First-principles data

- ordered V2Ga0.5Al0.5N [P-6m2]: PET-MAD-S 1.6 (machine-learned potential) V/N 11.3 Å3/atom
- scheelite-type BaWO4 [I41/a], -3% biaxial strain in the (001) plane: PET-MAD-S 1.6 (machine-learned potential) V/N 16.4 Å3/atom
- WC-type NbN [P-6m2], -2% uniaxial strain along [11-20]: PBEsol V/N 10.5 Å3/atom; vs experimental value: unstrained NbN (P-6m2): volume 10.44 Å³/atom (diffraction)
- BeZn2STe2 [P6_3mc]: MACE-MPA-0 (machine-learned potential) V/N 24.1 Å3/atom
- PbZn3Se4 [R3m]: PET-MAD-S 1.6+D3(BJ) (machine-learned potential) V/N 25.5 Å3/atom
- B3PAsSb [Cm]: PBEsol V/N 14.2 Å3/atom
- BaAg2S2 [P-3m1]: LDA V/N 22.4 Å3/atom; vs experimental value: volume 23.97 Å³/atom (diffraction)
- SrAg2S2 [P-3m1]: HSE06 V/N 22.4 Å3/atom
- ordered Ta0.2Nb0.8 [P-1]: PBEsol V/N 17.6 Å3/atom
- ordered In0.75Ga0.25P0.25Sb0.75 [R3m], at a pressure of 1.5 GPa: r²SCAN V/N 30.3 Å3/atom
- Cd2HgS2Te [Imm2], under biaxial strain of +3% in the (010) plane: r²SCAN V/N 29.4 Å3/atom
- SnSi6C7 [I-4m2]: GFN1-xTB (tight binding) V/N 11.5 Å3/atom